First-principles data

formula  symmetry  case  theory  remark  result  experimental value
ZrTa₂WC₄  I4̄m2  -  r2SCAN+SOC  -  calculated bandgap energy 0.00 eV  -
LaIr3Ni2  P6/mmm  Fe substituting for Ni, 1 in 12  PBEsol  -  electronic DOS in a window of about ±0.4 eV centered on the Fermi energy 0.949 states/eV per atom; spin polarization around the Fermi energy -3.34 %; total magnetic moment per cell 2.239 Bohr magnetons; maximum spin magnetic moment on a single atom 2.354 Bohr magnetons  -
Ti₄Ru₂Ir  P1̄  -  r2SCAN  -  E_form -0.79 eV atom⁻¹  -
AgZnGaTe3  Cm  (010) surface, 8.7 Å film  HSE06  -  conduction band minimum below the vacuum level 3.45 eV  -
Y2SbTe  P4/mmm  (110) surface, 9.2 Å film  r2SCAN+SOC  doubtful: it includes the strain energy of another functional's geometry  surface energy σ 0.51 J/m²  -
SrLa₂O₄  Fd3̄m  Ba_La defect, 1 out of 8  PBEsol  -  total magnetic moment per cell 0.974 Bohr magnetons; maximum spin magnetic moment on a single atom 0.149 Bohr magnetons  -
MgCd₇O₈  P3m1  Zn_Cd defect (site 2 of 3), 1 out of 21  SevenNet-0 (machine-learned potential)  -  ΔE_sub -0.72 eV  -
Ge₄SeTe₃  Cm  V_Te[0] defect (site 2 of 2), 24-site supercell, all Δμ = 0 relative to the elemental phases  r2SCAN  -  defect formation energy 1.84 eV  -
LaLu2TaO7  Cmcm  Ti substituting for Ta, 1 in 4  HSE06  -  calculated largest gap near EF 4.385 eV; calculated HOMO-LUMO gap 0.000 eV; total magnetic moment per cell 1 Bohr magnetons; maximum spin magnetic moment on a single atom 0.149 Bohr magnetons  -
MgAuIn  -  film with its surfaces parallel to the (110) planes, ~9 Å thick  PBEsol  -  lattice constant a 4.543 angstrom; cell parameter along the b axis 6.425 angstrom; mean nearest-neighbor separation 2.730 angstrom; geometric thickness (center to center of the outermost atoms) 7.023 angstrom  -
Rb₂AgNbS₄  Fddd  (010) surface plane, 6.8 Å thin film  HISS+SOC  -  conduction band minimum below the vacuum level 2.30 eV  -
CaMnF₆  C2/m  (100) surface plane, 7.8 Å thin film  PBEsol  doubtful: the result may have an error that comes from the set-up or the analysis  maximum spin magnetic moment on a single atom 2.406 Bohr magnetons  -
InAl₅P₆  C222  V_Al[0] defect (site 3 of 3), 24-site supercell, all Δμ = 0 relative to the elemental phases  PET-OMat-S (machine-learned potential)  -  defect formation energy 4.95 eV  -
RaCoO₆At  P312  -  PBEsol  without LO-TO splitting  highest optical phonon frequency at Γ 631 cm^-1  -
CaY₂HfAs₄  P2/m  Ta_Hf defect, 1 out of 4  r2SCAN  -  ΔE_sub 2.07 eV  -
Rb₂MnF₅  P4/mmm  -  HSE06  not the ground state  C44 8.60 GPa; maximum spin magnetic moment on a single atom 3.769 Bohr magnetons; polycrystalline Poisson's ratio ν (Hill average) 0.284; polycrystalline longitudinal sound velocity 3.308 km s⁻¹; polycrystalline shear wave velocity 1.817 km s⁻¹; Debye temperature derived from elastic moduli 223.8 K  ordered moment 3.3 μB (for Mn, give or take 0.1, by neutron diffraction, on a powder)
B3Si  Imma  V substituting for Si (site 1 of 2), 1 in 8  PBEsol+DMFT  -  long-time d-shell moment in the paramagnet (maximum over sites) 1.186 Bohr magnetons; max. d-shell μ_inst 1.934 Bohr magnetons  -
TaAl6  I4/mmm  (001) surface, 14.3 Å film  MACE-MPA-0 (machine-learned potential)  -  surface energy σ 0.95 J/m²  -
Nb3V  Fm-3m  -  r2SCAN  -  electronic DOS in a window of about ±0.4 eV centered on the Fermi energy 1.486 states/eV per atom  -
InAl₂C  C2/m  -  PBEsol  -  bulk elastic modulus 103 GPa  -
Ag2GaAl4  R-3m  Cd substituting for Ag, 1 in 8  PBEsol  -  ΔE_sub 0.53 eV  -
Co2CuAgAl4  C222  -  MACE-MPA-0 (machine-learned potential)  -  cell volume per atom 13.2 Å³ per atom  -
Cd₄HgSe₅  R3m  -  r2SCAN  -  lattice constant a 4.350 angstrom; cell length c 53.20 angstrom; crystallographic density Dx 5.971 g/cc; mean nearest-neighbor separation 2.660 angstrom; shortest interatomic distance 2.658 angstrom  -
Pt₂Te  P6₃/mmc  (0001) surface plane, 4.3 Å thin film  HISS  -  calculated bandgap energy 0.00 eV  -